crystal  space group  case  method  remark  result  lab value
face-centered cubic Nb  -  -  DFT (PBEsol)  -  mean Fermi velocity 5.117 10⁵ m/s  -
ordered Si$_{0.5}$Ge$_{0.5}$  R$\bar{3}$m  +2% strain applied along the [11$\bar{2}$0] axis  DFT (PBE)  -  volume 22.4 Å³ per atom  -
TaMnFe$_4$  P$\bar{6}$m2  -  r2SCAN meta-GGA  doubtful: it includes the strain energy of another functional's geometry  energy of formation -0.05 eV per atom  -
ordered In$_{0.5}$Ga$_{0.5}$Bi  P$\bar{4}$m2  -  HSEsol  -  theoretical band gap 0.00 eV  -
Ba$_2$Sb$_2$O$_5$  P2$_1$/c  -  PBEsol+D3(BJ)  doubtful  hole mass (harmonic mean over directions) 1.218 m_e  -
Ba2SbTaO6  Fm-3m  at 2.5 GPa  DFT (PBEsol)  -  theoretical band gap 1.50 eV  -
V2AlC MAX phase  P63/mmc  +2% biaxial strain in the (0001) plane, other dimensions held  SCAN  -  density of states within about 0.2 eV of the Fermi level 0.580 states/eV per atom  -
Cu$_3$CSe  Pmmm  -  PET-OMAD-S (machine-learned potential)  -  energy of formation 0.51 eV per atom  -
hP12-WB$_2$  P6$_3$/mmc  biaxially strained by -0.5% in the (10$\bar{1}$0) plane  DFT (PBE)  -  density of states within about 0.4 eV of the Fermi level 0.277 states/eV per atom; energy relative to the unstrained cell 1.132 meV/atom; mean in-plane stress, positive in tension -3.790 GPa  -
YScO$_3$  P3m1  -  PBE0  -  theoretical band gap 6.13 eV  YScO3 (amorphous): band gap 6.0 eV (film)
NaAlSi  P4/nmm  -  PW91  -  theoretical band gap 0.00 eV  band gap 0 eV (a metal, no gap)
HfSnSi$_2$O$_8$  I$\bar{4}$m2  (001) biaxial strain, ε$_∥$ = -3.6%, ε$_⊥$ = 0  HSE06@PBE  -  theoretical band gap 5.30 eV  -
AlB4N4P  Cm  -  rev-vdW-DF2  -  volume 11.3 Å³ per atom  -
orthorhombic ZnB4Sn  Pmmm, no. 47  pressurized to 4 GPa  r2SCAN meta-GGA  -  theoretical band gap 0.00 eV  -
GaAl2P3  P3m1  -  GFN1-xTB (tight binding)  -  volume 21.8 Å³ per atom  -
BaCaHf2O6  P4/mmm  -  HSE06@PBE  -  theoretical smallest direct gap 5.540 eV  -
ordered Ta$_{0.6}$Nb$_{0.4}$P  Cm  -  MACE-MPA-0 (machine-learned potential)  -  lowest optical phonon at the zone centre (negative if imaginary) 84.95 cm⁻¹  -
Ti$_3$Cr$_3$Al$_2$C$_4$  P$\bar{3}$m1  with the lattice vectors of Ti$_3$Ta$_3$Al$_2$C$_4$  DFT (PBEsol)  -  net moment 0.25 μB per atom  -
ordered Mg$_{0.5}$Zn$_{0.5}$Se  P6$_3$mc  -  DFT (PBEsol)  -  lowest optical phonon at the zone centre (negative if imaginary) 29.58 cm⁻¹  -
Au$_2$GaSb  Pmn2$_1$  with the lattice vectors of Pt$_2$GaSb  DFT (PBEsol)  -  density of states within about 0.2 eV of the Fermi level 0.376 states/eV per atom  -
Zr3Ni4Si6  I4/mmm  -  DFT (PBE)  -  net moment 0.00 μB per atom  -
WMoO6  -  sheet, +2.4% biaxial strain in its plane  r2SCAN meta-GGA  doubtful  ionization potential 8.73 eV  -
ordered Hf$_{0.25}$Zr$_{0.5}$Ti$_{0.25}$O$_2$  Pmm2  -  rSCAN  doubtful: it includes the strain energy of another functional's geometry  energy of formation -3.61 eV per atom  -
In2Sc3Al3N8  Cm  -  SevenNet-0 (machine-learned potential)  without LO-TO splitting  top optical phonon 714 cm⁻¹  -
ordered Cd$_{0.5}$Zn$_{0.5}$Se$_{0.75}$Te$_{0.25}$  Pm  -  PET-OMAD-S (machine-learned potential)  -  shear modulus (Hill average) 18.65 GPa; Young's modulus (Hill average) 49.97 GPa  -
Ba$_2$ZrPbO$_6$  P4/mmm  -  DFT (PBEsol)  -  theoretical smallest direct gap 0.886 eV  -
Ta$_2$O$_5$  I4/mmm  -  DFT (PBE)  -  theoretical smallest direct gap 1.677 eV  Ta2O5 (Amm2): band gap 4.0 eV (powder, diffuse reflectance)
Hf$_3$Se$_5$Te  -  sheet, +1.6% uniaxial strain along the shortest lattice vector  HSE06@PBE  -  theoretical smallest direct gap 2.095 eV  -
GeHfO$_3$  Amm2  at 3 GPa  DFT-LDA  -  theoretical band gap 2.44 eV  -
Pb5HgS6  P-6m2  -  DFT-LDA  -  theoretical band gap 0.00 eV  -
δ′-NbN  P6$_3$/mmc  -  MACE-MPA-0 (machine-learned potential)  -  volume 10.9 Å³ per atom  volume 10.55 Å³/atom (diffraction)
Ga$_2$InN$_3$  P$\bar{3}$m1  -  HSEsol  -  theoretical band gap 1.60 eV  -